Computed values

crystal & symmetry & system & theory & remark & volume [Å³/atom] & experiment \\
\hline
Au$_{3}$CuSn$_{4}$ & Pmma & - & DFT (PBEsol) & - & 21.5 & - \\
ordered SrHf$_{0.5}$Zr$_{0.5}$O$_{3}$ & P4mm & - & DFT (r2SCAN) & - & 14.1 & - \\
Cr$_{2}$Te$_{3}$ & R-3 & +1.2% uniaxial strain along [0001] & SevenNet-l3i5 (machine-learned potential) & - & 25.5 & unstrained Cr2Te3 (P-31c): volume = 24.27 Å³/atom (diffraction) \\
ordered Cd$_{0.5}$Zn$_{0.5}$SnO$_{3}$ & R3 & - & SevenNet-0 (machine-learned potential) & - & 12.7 & - \\
SrMnF4 & I4/mcm & - & DFT (PBE) & - & 15.2 & - \\
CsCl-type TlBr & - & - & DFT (PBEsol) & - & 30.5 & volume = 31.52 Å³/atom (diffraction) \\
ZnCd3Se4 & P-43m & - & DFT (PBEsol) & - & 26.7 & - \\
WMoGeSi3 & P4mm & -1% biaxial strain in the (001) plane & DFT (r2SCAN) & - & 13.6 & - \\
CuCoNi & I4mm & - & DFT (PBEsol) & - & 10.7 & - \\
W$_{2}$MoSi$_{6}$ & C2/m & -1% biaxial strain in the (010) plane & MACE-MPA-0 (machine-learned potential) & - & 13.3 & - \\
6H-ZnS & P6$_{3}$mc & +0.8% biaxial strain in the (0001) plane & Stillinger-Weber (force field) & - & 19.9 & unstrained ZnS (4-layer polytype, P63mc): volume = 19.81 Å³/atom (diffraction) \\
GaB4N5 & R3m & +2% biaxial strain in the (10-10) plane & GFN1-xTB (tight binding) & - & 7.2 & - \\
L12 Pt$_{3}$Fe & - & - & PW91 & not the ground state & 15.0 & volume = 14.42 Å³/atom (diffraction) \\
SiGe9 & Imm2 & - & SCAN & - & 22.6 & - \\
InTe & P63/mmc & - & PBE+D3(BJ) & - & 35.4 & InTe (Fm-3m): volume = 29.22 Å³/atom (diffraction) \\
Sb$_{2}$B$_{3}$N$_{5}$ & R3m & -2% uniaxial strain along [0001] & DFT (PBEsol) & - & 9.3 & - \\